Computed values

Calculations on trigonal PbGe₃ (space group No. 156) with PET-OMAD-S (machine-learned potential) yield a cell volume per atom of 26 Å³ per atom.

With PET-OMAD-S (machine-learned potential), we obtain for monoclinic HgMg₂Zn₂SeTe₄ (space group No. 8) (+2% equibiaxial strain in (010)) a cell volume per atom of 31 Å³ per atom.

Calculations on orthorhombic B₃P₂As (space group No. 25) (16 GPa) with GFN1-xTB (tight binding) yield a cell volume per atom of 11 Å³ per atom.

Calculations on Bi2WO6 (space group C2/m) (-2% biaxial strain in the (100) plane) with DFT-r2SCAN yield a cell volume per atom of 14 Å³ per atom. In the lab, unstrained Bi2WO6 (C2/m) shows a volume of 14.40 Å³/atom (diffraction).

With DFT-r2SCAN, we obtain for orthorhombic CaMg₂Ir (space group No. 63) (+0.5% equibiaxial strain in (001)) a cell volume per atom of 22 Å³ per atom.

With r²SCAN+rVV10, we obtain for tetragonal CSe₂ (space group No. 136) a cell volume per atom of 30 Å³ per atom.

With DFT-r2SCAN, we obtain for monoclinic Y₂WMoSn₂C (space group No. 8) a cell volume per atom of 20 Å³ per atom.

Calculations on wurtzite CdTe (space group P63mc) (+1.6% biaxial strain in the (10-10) plane) with bond-order (force field) yield a cell volume per atom of 35 Å³ per atom. Measurements on unstrained CdTe (F-43m) find a volume of 34.01 Å³/atom (diffraction).